At the GW (G0W0@PBE) level, TiHfPb₂O₆ [#160] shows a calculated smallest direct gap of 3.962 eV.
According to PET-OMat-S (machine-learned potential), Ag₃BO₃ [#155] has a volume of 13.9 Å³/atom. When Ag3BO3 (R32) is measured, the volume is 13.59 Å³/atom (diffraction).
According to PBE, AlSc₇N₈ [#65] (remark: doubtful: it includes the strain energy of another functional's geometry) has an energy of formation of -1.84 eV/atom.
According to PBEsol, Mg5S4Te [I4/m] (remark: doubtful) has a mean electron mass of 0.31 m_e.